crystal; symmetry; system; experiment; functional; remark; result
ordered Na0.5Rb0.5BiTe2; C2, #5; -; -; SG4; -; electron effective mass 0.37 m0
MgRuTe; F-43m, #216; -; -; GGA-PBEsol; -; "crystal density 7.117 g/cm³; average nearest-neighbor distance ⟨dNN⟩ 2.676 Å; a 6.181 Å; mean Ru-site bond distance (CN = 8) 2.676 Å"
BaIrNiAg; R3m, #160; -; -; DFT-LDA; -; heat of formation 0.05 eV/atom
BaPdSe2O6; C2/c, #15; -; -; r²SCAN; -; heat of formation -1.39 eV/atom
TiIn4N5; I-4m2, #119; -; -; GGA-PBEsol; -; "D(E) averaged from about 0.2 eV below to about 0.2 eV above EF 0.259 states/eV per atom; shear modulus (VRH average) 50.29 GPa; Hill Young's modulus EH 135.1 GPa; c11 230.7 GPa; c12 81.26 GPa; c13 119.7 GPa"
PdAl4Si; I41/amd, #141; -; -; GGA-PBEsol; -; bulk resistivity at room temperature 22.7 uOhm cm
NaAgPtF6; P312, #149; -; -; rev-vdW-DF2; -; heat of formation -1.67 eV/atom
PdNiGe; P4/nmm; -; -; rev-vdW-DF2; -; cell volume per atom 13.9 Å³/atom
HgTl2ClF; I-4m2, #119; -; -; DFT-LDA; -; cell volume per atom 26.6 Å³/atom
Ag2ZnGeS2Te2; Fmm2, #42; -; -; PET-OMAD-S (machine-learned potential); -; incompressibility 55 GPa
Sb2SeTe2; C2/m; -; Sb2SeTe2 (R-3m): volume 30.32 Å³/atom (302 K, diffraction); vdW-DF3-opt1; -; cell volume per atom 30.3 Å³/atom
RuNiSi2; P4mm, #99; -; -; r²SCAN; -; "basal-plane resistivity due to electron-phonon scattering at 300 K 55.36 uOhm cm; c-axis electron-phonon resistivity at 300 K 39.16 uOhm cm; electron-phonon coupling strength λ 0.535; electron mean free path (EMFP) at 300 K 8.178 nm"
Na3CdF6; R3, #146; -; -; SevenNet-l3i5 (machine-learned potential); without LO-TO splitting; highest phonon wavenumber at q = 0 (without LO–TO splitting) 329 1/cm
SrGa2O4; Pnma, #62; in the SrAl2O4 lattice; -; r²SCAN; without LO-TO splitting; highest phonon wavenumber at q = 0 (without LO–TO splitting) 699 1/cm
ordered Zr0.5Ti1.5C; Pm, #6; -; -; N12; -; D(E) averaged from about 0.2 eV below to about 0.2 eV above EF 0.573 states/eV per atom
Mg2Al2Te4Se; P-3m1, #164; -; -; r2SCAN+rVV10; -; theoretical direct band gap 1.471 eV
Pd4Se3S5; P3m1; -; -; DFT-LDA; -; cell volume per atom 17.2 Å³/atom
Er3InN; Pm-3m, #221; -; volume 21.25 Å³/atom (diffraction); GGA-PBEsol; -; cell volume per atom 21.5 Å³/atom
ordered SrTe0.6S0.2Se0.2; Cm, #8; -; -; HSE; without LO-TO splitting; highest phonon wavenumber at q = 0 (without LO–TO splitting) 186 1/cm
AgTl2AsTe2; I-4m2, #119; -; -; HSE; -; heat of formation -0.12 eV/atom
Gd2BiO2; I4/mmm, #139; (001) in-plane biaxial strain of +1%; -; GGA-PBEsol; -; wavenumber of the lowest-lying optical phonon at the Brillouin zone centre (negative if imaginary) 55.35 1/cm
Nb4Ni; C2/m, #12; -; -; HSE; -; wavenumber of the lowest-lying optical phonon at the Brillouin zone centre (negative if imaginary) 99.35 1/cm
InSnSb; P3m1, #156; in the AuSnSb lattice; -; GGA-PBEsol; doubtful; Fermi velocity averaged over the Fermi surface 9.607 10⁵ m/s
V2MoZn; Immm; -; -; HSE; -; "D(E) averaged from about 0.4 eV below to about 0.4 eV above EF 0.531 states/eV per atom; largest normal-mode wavenumber at the simulation cell's Brillouin-zone center 292.9 1/cm"
TaZrCN; P63mc, #186; -; -; r²SCAN; -; "basal-plane resistivity due to electron-phonon scattering at 300 K 25.96 uOhm cm; c-axis electron-phonon resistivity at 300 K 80.35 uOhm cm; electron-phonon coupling strength λ 0.587; electron mean free path (EMFP) at 300 K 6.197 nm"
ordered MgS0.5Te0.5; I-42d, #122; -; -; GGA-PBEsol; -; cell volume per atom 27.4 Å³/atom
BaRhZn2; R3m, #160; -; -; GGA-PBEsol; -; incompressibility 57 GPa
MnCu4In; F-43m, #216; -; -; HSE; -; cell volume per atom 14.4 Å³/atom
TaCo5; Cmmm, #65; -; -; r²SCAN; -; magnetization M 1.07 Bohr magnetons per atom
Al2InB2As5; Cm, #8; -; -; HSE; -; theoretical bandgap energy 0.98 eV
Sr3CuAg2As3; R32, #155; -; -; HSE; -; cell volume per atom 24.6 Å³/atom
KBaAs; P63/mmc, #194; -; -; GGA-PBEsol; -; heat of formation -0.80 eV/atom